Calculated properties

| Formula | Space group | Case | experiment | Method | Remark | Result |
|---|---|---|---|---|---|---|
| Al3Ga3As4Bi2 | Cm | - | - | r2SCAN meta-GGA | - | cell parameter a 7.220 Å; b lattice parameter 12.49 Å; c 7.219 Å |
| Ti2PtNiGe2 | R3m | - | - | GGA-PBEsol | - | directionally averaged hole effective mass (harmonic mean) 1.027 m_0; shear modulus (VRH average) 73.41 GPa; Hill-averaged Young's modulus 191.5 GPa; C11 264.7 GPa; C12 116.0 GPa |
| InGaZnO4(11-20) surface | R3m | 6.6 Å film | - | r2SCAN meta-GGA | - | specific surface energy 1.21 J/m² |
| ordered In0.5Al0.5ScO3 | Cm | - | - | HSE06 hybrid DFT | - | calculated E_gap 4.80 eV |
| MoCrO5S | Pm | two-dimensional crystal, 2 layers | - | HSEsol | doubtful | calculated E_g (direct) 1.418 eV |
| B2 KCl(110) surface | - | 13.6 Å film | bulk KCl (Fm-3m): band gap = 8.5 eV | HSE06@PBE | - | calculated E_gap 5.47 eV |
| Si2CGe | R3m | neutral Ge-on-Si antisite (site 3 of 4), 32-atom cell | - | GFN1-xTB (tight binding) | - | DOS near E_F (about ±0.4 eV) 0.166 states/eV per atom |
| ScFeGe | P31m | Cr incorporated on the Fe sublattice, 1 in 9 | - | GGA-PBE | - | energy of substitution 0.28 eV |
| layered perovskite LiLaTiO4(100) surface | - | 3.8 Å film | - | PBEsol+U | - | conduction band minimum below the vacuum level 2.01 eV |
| tetragonal WO3 | P4/nmm | neutral O vacancy (next to 1 W), 32-atom cell, O-rich | - | GGA-PBEsol | - | ΔE_f 3.87 eV |
| ordered In0.75Ga0.25Te0.25Se0.75 | Cm | two-dimensional crystal, 2 layers | - | PBE+D3(BJ) | - | cleavage energy 0.31 J/m² |
| K2Au2GeSe4 | - | (010) slab, about 10 Å thick (on the ordered crystal's own axes), with S for the outermost Se | - | PW91 | - | conduction band minimum below the vacuum level 3.58 eV |